ordered AlSb0.5As0.5 (space group #115), point defect Hg(Al), Hg doping level: 5% by HSEsol => computed max. energy gap near EF 0.797 eV, computed E_gap (HOMO-LUMO) 0.053 eV, maximum site-projected spin moment 0.109 μ_B
Zn2SnGeO6 (space group #146), point defect Ge(Sn)^{×}, 40-atom supercell by HSE06@PBE => computed max. energy gap near EF 3.863 eV, computed E_gap (HOMO-LUMO) 3.863 eV
Cd3ZnS3Se (space group #156), point defect v(S)^{×} (site 3 of 3), 32-atom supercell by HSE06@PBE => computed max. energy gap near EF 1.743 eV, computed E_gap (HOMO-LUMO) 1.743 eV
YScIn2N4 (space group #166) by AM05 => computed max. energy gap near EF 1.725 eV, computed E_gap (HOMO-LUMO) 1.725 eV
Y2TaNbO7N (space group #1), two solute atoms far from each other by DFT (PBE) => computed max. energy gap near EF 2.250 eV, computed E_gap (HOMO-LUMO) 0.292 eV
BaSrF4 (space group Pmn21), neutral F vacancy (next to 3 Ba and 1 Sr), 24-atom cell by HSE06@PBE => computed max. energy gap near EF 6.572 eV, computed E_gap (HOMO-LUMO) 1.239 eV, cell spin magnetic moment 1 μ_B, maximum site-projected spin moment 0.035 μ_B
ordered W0.5Mo0.5Se2 (space group #187) by PBE+D3(BJ) => computed max. energy gap near EF 0.783 eV, computed E_gap (HOMO-LUMO) 0.783 eV; vs expt.: W0.5Mo0.5Se2 (monolayer, P63/mmc): optical gap = 1.65 eV (monolayer, 12 K, photoluminescence)
MgZnSi2O6 (space group R3), Ga substituting for Si (site 2 of 2), 25% Ga by PBE+D3(BJ) (remark: doubtful) => computed max. energy gap near EF 3.777 eV
Sc2InN3 (space group I4/mmm), neutral Sc vacancy, 30-atom cell by hybrid DFT (HSE06) (remark: doubtful: the moment doesn't fit the electron count, so bands are partly filled on this k-mesh) => computed max. energy gap near EF 1.537 eV, computed E_gap (HOMO-LUMO) 0.000 eV, cell spin magnetic moment 2.748 μ_B, maximum site-projected spin moment 0.374 μ_B
NaLiNb2O6 (space group #146) by PBE0@PBE => computed max. energy gap near EF 5.834 eV, computed E_gap (HOMO-LUMO) 5.834 eV
zinc blende InP, point defect P(In)^{×}, 32-atom supercell by mBJ (remark: doubtful) => computed max. energy gap near EF 0.961 eV; vs expt.: undoped InP (zinc blende, F-43m): band gap = 1.34 eV (300 K)
beta-Si3N4 (space group P63/m), S substituting for N (site 1 of 2), 1 in 16 by mBJ => computed max. energy gap near EF 4.319 eV, computed E_gap (HOMO-LUMO) 0.000 eV; vs expt.: undoped Si3N4 (amorphous): band gap = 5.0 eV (298 K)
BN (space group #216), point defect Si(N), 1 of 27 replaced by r2SCAN+D4 => computed max. energy gap near EF 2.488 eV, computed E_gap (HOMO-LUMO) 0.000 eV; vs expt.: undoped BN (cubic, F-43m): band gap = 6.0 eV
HfGeSi4N8 (space group #82), point defect Ge(Si)^{×}, 28-atom supercell by PBE0 => computed max. energy gap near EF 4.454 eV, computed E_gap (HOMO-LUMO) 4.454 eV
In3GaP2As2 (space group #38), point defect Ga(In)^{×} (site 2 of 2), 32-atom supercell by HSE06@PBE => computed max. energy gap near EF 0.726 eV, computed E_gap (HOMO-LUMO) 0.726 eV
zinc blende TiC, point defect N(C), N doping level: 25% by SCAN => computed max. energy gap near EF 0.581 eV, computed E_gap (HOMO-LUMO) 0.000 eV
Sn2GeSiO8 (space group #5) by DFT (PBEsol) (remark: doubtful: it relaxed to a cell whose proportions differ from the given one's by over 8%) => computed max. energy gap near EF 1.592 eV, computed E_gap (HOMO-LUMO) 1.592 eV
CdBe3SSe3 (space group #160), point defect N(S), 1 of 4 replaced by DFT (r2SCAN) => computed max. energy gap near EF 2.911 eV, computed E_gap (HOMO-LUMO) 0.000 eV
zinc-blende CdTe (space group F-43m), As substituting for Te, 1 in 16 by PBE+D3 => computed max. energy gap near EF 0.616 eV, computed E_gap (HOMO-LUMO) 0.000 eV; vs expt.: undoped CdTe (sphalerite, F-43m): band gap = 1.5 eV (at Γ)
MgZn5O6 (space group #146), point defect Li(Zn) (site 1 of 3), 1 of 20 replaced by DFT (LDA) => computed max. energy gap near EF 1.407 eV, computed E_gap (HOMO-LUMO) 0.000 eV
Sc2Sn2O7 (space group #227) by DFT (LDA) => computed max. energy gap near EF 2.841 eV, computed E_gap (HOMO-LUMO) 2.841 eV
CrF3 (space group #167), point defect v(F)^{×}, 32-atom supercell by DFT (r2SCAN) => computed max. energy gap near EF 0.469 eV, computed E_gap (HOMO-LUMO) 0.054 eV
LiGaS2 (space group #31) by DFT (PBEsol) => computed max. energy gap near EF 1.443 eV, computed E_gap (HOMO-LUMO) 1.443 eV; vs expt.: LiGaS2 (Pna21): band gap = 4.15 eV
ordered Hf0.75Zr0.25O2 (space group #38), point defect v(O)^{×} (site 4 of 6), 24-atom supercell by HSEsol => computed max. energy gap near EF 3.307 eV, computed E_gap (HOMO-LUMO) 2.125 eV
PbAs2O6 (space group P-31m) by mBJ => computed max. energy gap near EF 3.787 eV, computed E_gap (HOMO-LUMO) 3.787 eV
Hf2ZrTiO8 (space group #6), point defect Ti(i)^{×}, 24-atom supercell by PBE0 => computed max. energy gap near EF 3.584 eV, computed E_gap (HOMO-LUMO) 1.691 eV
ordered AlP0.8As0.2 (space group #119), point defect S(P) (site 1 of 2), 1 of 12 replaced by vdW-DF-cx => computed max. energy gap near EF 1.430 eV, computed E_gap (HOMO-LUMO) 0.000 eV
ordered Al0.5Ga0.5N (space group #156) by PBE0@PBE => computed max. energy gap near EF 4.818 eV, computed E_gap (HOMO-LUMO) 4.818 eV
defect chalcopyrite CdIn2Se4 (space group I-4), neutral Cd interstitial, 35-atom cell by DFT (PBEsol) => computed max. energy gap near EF 0.659 eV, computed E_gap (HOMO-LUMO) 0.000 eV; vs expt.: undoped CdIn2Se4 (β, I-4): band gap = 1.3 eV (indirect, absorption edge)
Y2AlN3 (space group #146) by HSE03 => computed max. energy gap near EF 3.412 eV, computed E_gap (HOMO-LUMO) 3.412 eV
SnGeSi10 (space group #1) by DFT (PBEsol) => computed max. energy gap near EF 0.272 eV, computed E_gap (HOMO-LUMO) 0.272 eV
CdZnSeTe (space group #156), point defect Bi(Cd) (next to 4 Te), 1 of 8 replaced by BLYP (remark: doubtful: the moment doesn't fit the electron count, so bands are partly filled on this k-mesh) => computed max. energy gap near EF 0.521 eV, computed E_gap (HOMO-LUMO) 0.000 eV